Simulation summary

[r2SCAN+SOC] TiNb2 [Cmcm], +2% biaxial strain in the (100) plane, other dimensions held: DOS within ~0.2 eV of EF = 1.489 states/eV per atom
[DFT (r2SCAN)] Fe2Hf [Fd-3m], moments at tetrahedral angles: DOS within ~0.2 eV of EF = 0.804 states/eV per atom, largest on-site spin moment = 2.179 μB
[r2SCAN+D3(BJ)] MoW3Se4Te4 [Pm], biaxially strained by +3% in the (001) plane: average volume per atom = 24.6 Å³ per atom
[MS0] Sb4MnSe8 [R-3m]: DOS within ~0.4 eV of EF = 0.371 states/eV per atom, spin polarization P close to the Fermi level = 9.09 %, largest on-site spin moment = 4.099 μB
[SevenNet-l3i5 (machine-learned potential)] NiSi [C2] (remark: doubtful): relative energy vs. Pmmn ordering = 138.7 meV atom⁻¹
[DFT (r2SCAN)] Zn2Co3B2 [Cmmm], antiferromagnetic order between adjacent (001) planes: largest on-site spin moment = 1.422 μB
[PET-OMat-S (machine-learned potential)] SrNiP6 [C2/m]: average volume per atom = 20.4 Å³ per atom
[DFT (PBEsol)] IrLa2Ba [R-3m], in the BaLa2Co lattice: bulk modulus = 27 GPa
[PBEsol0] Ca2Sr2Sb2Se [I4/mmm], under 1 GPa pressure: theoretical smallest valence-to-conduction band gap at the same k-point = 2.180 eV
[r2SCAN+D3(BJ)] O [Cmcm], relaxed from P-1: average volume per atom = 11.6 Å³ per atom
[DFT (r2SCAN)] In7GaSb8 [P-4m2]: formation energy from the elements = -0.23 eV atom⁻¹
[rMS-RPBEl] Hf3PdCoSi4 [Cm] (remark: doubtful: it includes the strain energy of another functional's geometry): formation energy from the elements = -0.71 eV atom⁻¹
[DFT (PBEsol)] Ni5Si [Pmmn], spins ferromagnetic: formation energy from the elements = -0.33 eV atom⁻¹
[TPSS] Ru3YbB2 [P6/mmm]: DOS within ~0.2 eV of EF = 0.978 states/eV per atom
[PET-MAD-S 1.6 (machine-learned potential)] CdZn5S2Se4 [P1]: average volume per atom = 22.6 Å³ per atom
[rev-vdW-DF2] SiO2 [P-3m1]: average volume per atom = 9.6 Å³ per atom; vs measured: SiO2 (P3121): volume 12.58 Å³/atom (diffraction)
[DFT (PBEsol)] Co4MnV5 [P4/mmm] (remark: without LO-TO splitting): highest optical phonon frequency at Γ = 322 cm-1
[DFT (PBEsol)] PdPt4Fe5 [Pmmm]: longest Fe bond length in the first coordination shell = 2.705 Å
[DFT (r2SCAN)] ZnO [P3m1], -2.4% uniaxial strain along [11-20]: conduction-band effective mass = 0.18 m_0; vs measured: unstrained ZnO (phase not stated): electron mass 0.27 m_e (4 K)
[PBEsol+D3] C18H12N4 [P-1], at 0.5 GPa: theoretical smallest valence-to-conduction band gap at the same k-point = 1.435 eV
[PET-OMAD-S (machine-learned potential)] SnCu2SiP4 [Fmm2]: relative energy vs. I-4 ordering = -8.853 meV atom⁻¹
[r2SCAN+SOC] SnIn2Au6 [C2/m]: formation energy from the elements = -0.12 eV atom⁻¹
[rev-vdW-DF2] PdO2F2 [P-1], (100)-plane biaxial strain: +2.4%, cell clamped out of plane: conduction-band effective mass = 2.20 m_0
[DFT (PBEsol)] ordered SnSe0.5S1.5 [Pmc2_1]: theoretical band gap = 0.00 eV
[PET-OMat-S+D3(BJ) (machine-learned potential)] MgCd5Te5S [Cm]: G_Hill = 21.79 GPa, aggregate Young's modulus Y (VRH) = 55.86 GPa, Poisson's ratio (Voigt–Reuss–Hill average) = 0.282, polycrystalline P-wave velocity = 3.281 km/s, polycrystalline shear wave velocity = 1.809 km/s, Debye characteristic temperature from elastic data = 202.3 K
[PET-OMat-S (machine-learned potential)] Ni4Co3Fe [Immm]: bulk modulus = 180 GPa
[N12] Ba2SrCaTe4 [P2/m]: harmonic mean of the directional hole effective masses = 0.366 m_0, G_Hill = 18.71 GPa, aggregate Young's modulus Y (VRH) = 47.01 GPa, Poisson's ratio (Voigt–Reuss–Hill average) = 0.257, polycrystalline P-wave velocity = 3.391 km/s
[HSE06+D3(BJ)] C6H5FN2 [P-1], at 1.5 GPa (remark: doubtful): conduction-band effective mass = 5.25 m_0
[DFT (r2SCAN)] Cd7Se3Te4 [R3m], shear strain of +1.2% between the [1-100] and [0001] directions: theoretical smallest valence-to-conduction band gap at the same k-point = 0.594 eV
[DFT (PBEsol)] CaTiF5 [Immm] (remark: not the ground state; doubtful: it relaxed to a cell whose proportions differ from the given one's by over 8%): largest on-site spin moment = 0.625 μB
[DFT (PBEsol)] Hg6MgS7 [R3m]: formation energy from the elements = -0.35 eV atom⁻¹
[PET-OMat-S (machine-learned potential)] defect zinc-blende Si3P4: G_Hill = 56.78 GPa, aggregate Young's modulus Y (VRH) = 134.5 GPa, C11 = 121.6 GPa, C12 = 45.73 GPa, C44 = 74.40 GPa, Poisson's ratio (Voigt–Reuss–Hill average) = 0.184